DFT results

WVCN [I-4m2] by LAK -> magnetic moment 0.3 μ_B/atom
orthorhombic Pt₃Zn₃AlSn [Amm2, orthorhombic] by PET-OMAD-S (machine-learned potential) (remark: without LO-TO splitting) -> highest-frequency Γ mode without LO–TO splitting 343 cm-1
tetragonal TaWMo₂Si₈ [I-4m2, tetragonal] by PET-OMAD-S (machine-learned potential) -> ΔHf -0.5 eV atom⁻¹
rhombohedral RuCo₃GeSi₃ [R3, rhombohedral], -0.75% biaxial strain in the (0001) plane by PET-OMat-S (machine-learned potential) -> elastic strain energy 1.466 meV per atom, mean biaxial stress (tension positive) -2.660 GPa
AuCuPdSn [P3m1] by PET-OMat-S (machine-learned potential) -> ΔHf 0.0 eV atom⁻¹
fluorite-type magnesium fluoride [Fm-3m, cubic] by PBEsol (remark: without LO-TO splitting) -> highest-frequency Γ mode without LO–TO splitting 397 cm-1 [experiment: MgF2 (P42/mnm): highest zone-centre phonon = 515 cm⁻¹ (polarized Raman scattering at room temperature)]
rhombohedral CdMn₄S₅ [R-3m, rhombohedral], +0.75% biaxial strain in the (0001) plane by MACE-MPA-0 (machine-learned potential) -> atomic volume 18 A^3/atom
monoclinic W₂Mo₅ [C2/m, monoclinic], -1.5% uniaxial strain along [001] by WC -> density of states within about 0.2 eV of the Fermi energy 0.566 states/eV per atom, elastic strain energy 3.730 meV per atom, uniaxial normal stress (compression negative) -5.247 GPa
hexagonal tungsten trioxide [P6/mmm, hexagonal] by PET-MAD-S 1.6 (machine-learned potential) -> atomic volume 15 A^3/atom [experiment: volume = 14.99 Å³/atom (diffraction)]
tetragonal La₂ScAlO₆ [P4/mmm, tetragonal], at 3 GPa by LDA -> lattice parameter a 3.878 angstrom, c lattice constant 7.629 angstrom, crystal density 6.452 g/cm^3, mean NN distance 2.043 angstrom, d_min(Al–first shell) 1.793 angstrom, longest Al–X distance (X = first-shell neighbor) 1.939 angstrom
monoclinic CoNiO₂ [P2/m, monoclinic] by PBE -> crystal density 6.654 g/cm^3, mean NN distance 2.096 angstrom, lattice parameter a 3.032 angstrom, unit cell dimension b 2.896 angstrom, c lattice constant 4.253 angstrom, angle β between the conventional lattice vectors a and c 90.13 °
bcc indium, -1% uniaxial strain along [111] by BLYP -> density of states within about 0.2 eV of the Fermi energy 0.529 states/eV per atom, average Fermi velocity 12.10 10⁵ m/s, elastic strain energy -0.072 meV per atom, uniaxial normal stress (compression negative) 0.039 GPa
Rb2KNbO8 [I-42m] by MACE-MPA-0 (machine-learned potential) -> atomic volume 17 A^3/atom
NaLiTa2O6 [R32] by HSE06@PBE -> computed band gap Eg 4.9 eV
monoclinic GeHf₃O₈ [C2, monoclinic] by HSE06@PBE -> computed min. direct gap 6.104 eV
trigonal Sn₄Ge₇Si [P3m1, trigonal], +0.8% biaxial strain in the (0001) plane by r2SCAN+rVV10 -> computed band gap Eg 0.0 eV
cubic YGa₃N₄ [Pm-3m, cubic] by SevenNet-0 (machine-learned potential) -> G_VRH 102.0 GPa, VRH Young's modulus 262.0 GPa, elastic stiffness constant C11 328.3 GPa, elastic stiffness constant C12 139.3 GPa, elastic stiffness constant C44 107.3 GPa, Hill-averaged Poisson ratio 0.284
zinc-blende GaBi [F-43m], -3% biaxial strain in the (110) plane, other dimensions held by PBE -> computed band gap Eg 0.0 eV
W3MoO12 [Pmm2], +0.8% uniaxial strain along [010] by PBE (remark: doubtful) -> directionally averaged hole effective mass (harmonic mean) 1.706 m0
orthorhombic In₃GaP₃As [Pmm2, orthorhombic], -2.4% biaxial strain in the (001) plane by PBEsol -> atomic volume 24 A^3/atom
rhombohedral InGaSSe [R3m, rhombohedral], -1.5% uniaxial strain along [11-20] by PBE+D3(BJ) -> directionally averaged hole effective mass (harmonic mean) 0.262 m0, elastic strain energy 1.402 meV per atom, uniaxial normal stress (compression negative) -1.148 GPa
tetragonal CsPbBr₂Cl [P4/mmm, tetragonal], -2% biaxial strain in the (110) plane by PET-MAD-S 1.6 (machine-learned potential) -> lowest zone-center optical phonon frequency (negative if imaginary) -32.86 cm-1
cubic In₄AsN₃ [P-43m, cubic], +1.5% uniaxial strain along [111] by PBE (remark: without LO-TO splitting) -> highest-frequency Γ mode without LO–TO splitting 447 cm-1
hexagonal ordered NiSe₀.₅S₀.₅ [P-6m2, hexagonal] by PBEsol (remark: without LO-TO splitting) -> highest-frequency Γ mode without LO–TO splitting 243 cm-1